First-principles data

When Ta₃Ge₂Si₄ (C2) (+2% uniaxial strain along [100]) is calculated with PBE, the volume is 15 Å3/atom. We ran PET-OMat-S (machine-learned potential) on rock-salt NaI (+1.6% biaxial strain in the (110) plane) and found that its volume is 36 Å3/atom. Experimentally, unstrained NaI (Fm-3m) has a volume of 33.90 Å³/atom (diffraction).